Computed values

| Formula | Symmetry | System | Functional | Remark | Result | expt. |
|---|---|---|---|---|---|---|
| Cd7S4Se3 | R3 | gallium substitutional on cadmium (site 3 of 3), substitution level 1/14 | HSE06 | - | calculated widest gap near the Fermi level 0.530 eV; calculated gap between filled and empty levels 0.000 eV | - |
| LaRuGe | P4/nmm | neutral ruthenium vacancy, calculated in a cell of 24 atoms | r2SCAN+SOC | - | density of states within about 0.4 eV of the Fermi level 0.713 states/eV per atom | - |
| SrRuNiO6(11-20) | P312 | slab thickness = 10.0 Å | r2SCAN | - | mean distance to the nearest neighbour 1.877 Å; distance between the film's outermost nuclei 10.71 Å; shortest distance between two atoms 1.662 Å | - |
| Mg2Pt5AsP | P4mm | - | LDA | - | density of states within about 0.4 eV of the Fermi level 0.306 states/eV per atom | - |
| Mg7InSn2 | I4/mmm | - | PBEsol | - | elastic constant C33 58.51 GPa; elastic constant C44 21.26 GPa; Poisson's ratio (Hill average) 0.324; longitudinal speed of sound in a polycrystal 4.252 km/s; transverse speed of sound in a polycrystal 2.171 km/s; elastic Debye temperature 250.4 K | - |
| Ta3Mo13 | Amm2 | Hf substituting for Ta (site 1 of 2), 1 in 6 | PBEsol | - | substitution energy 0.2 eV | - |
| CsCl-type TiRu | - | nickel substitutional on ruthenium, substitution level 1/16 | PBEsol | - | substitution energy 1.0 eV | - |
| Ag3AuS2 | Ibam | - | HSE06 | - | volume 20 Å³ per atom | Ag3AuS2 (P4132): volume = 19.13 Å³/atom (diffraction) |
| Bi3Te2S | P-3m1 | Ta substituting for Bi (next to 3 Bi), 1 in 18 | PBEsol | doubtful | net spin moment of the cell 0.396 μB; largest spin moment on one atom 0.239 μB | - |
| Pb6SnSe7 | C2/m | neutral lead antisite on the selenium site (site 2 of 4), calculated in a cell of 42 atoms | r2SCAN | - | calculated gap between filled and empty levels 0.034 eV | - |
| Ta3MnRu2 | P4/mmm | - | MACE-MPA-0 (machine-learned potential) | - | shear modulus (Hill average) 62.18 GPa; Young's modulus (Hill average) 169.8 GPa; elastic constant C11 357.2 GPa; elastic constant C12 185.0 GPa; elastic constant C13 180.8 GPa; elastic constant C33 201.7 GPa | - |
| La2ZnN2 | I4/mmm | aluminum substitutional on zinc, substitution level 1/5 | PET-OMAD-S (machine-learned potential) | - | substitution energy -0.7 eV | - |
| Ag3Al5(110) | P4/mmm | slab thickness = 10.1 Å | r2SCAN | - | work function 4.3 eV | - |
| TiTaMo4 | Cmmm | (100) surface, 6.7 Å film | r2SCAN+SOC | - | density of states within about 0.2 eV of the Fermi level 1.100 states/eV per atom | - |
| MnBiO4 | Cmmm | (010) surface, 10.1 Å film | r2SCAN | - | work function 6.1 eV | - |
| Ta8Zn | I4/mmm | (110) surface, 13.6 Å film | r2SCAN | - | surface energy 2.7 J/m² | - |